First-principles data

Cu2CoAl4 (P4/mmm)
functional: DFT-LDA
V/N: 13 Å³/atom

Ag3VSe4 (P-43m)
functional: DFT (PBEsol)
V/N: 28 Å³/atom

Cr5B3 (I4/mcm), at 12 GPa
functional: MACE-MPA-0 (machine-learned potential)
V/N: 9 Å³/atom
measured: Cr5B3 (I4/mcm) at ambient pressure: volume 9.91 Å³/atom (diffraction)

Ni9Al2Si (P4/mmm), under 3 GPa pressure
functional: MACE-MPA-0 (machine-learned potential)
V/N: 11 Å³/atom

HfTiSnS6 (R-3)
functional: rev-vdW-DF2
V/N: 22 Å³/atom

LaY3Ag2 (P4/mmm), under uniaxial strain of +1.2% in the [110] direction
functional: DFT (PBEsol)
V/N: 26 Å³/atom

C14 TiCr2, (0001) in-plane biaxial strain of -3%
functional: HISS
V/N: 12 Å³/atom
measured: unstrained TiCr2 (P63/mmc): volume 14.05 Å³/atom (diffraction)

ZnInPO (Pmc2_1), under uniaxial strain of -0.75% in the [100] direction
functional: CHGNet 0.3.0 (machine-learned potential)
remark: doubtful: it relaxed to a cell whose proportions differ from the given one's by over 8%
V/N: 19 Å³/atom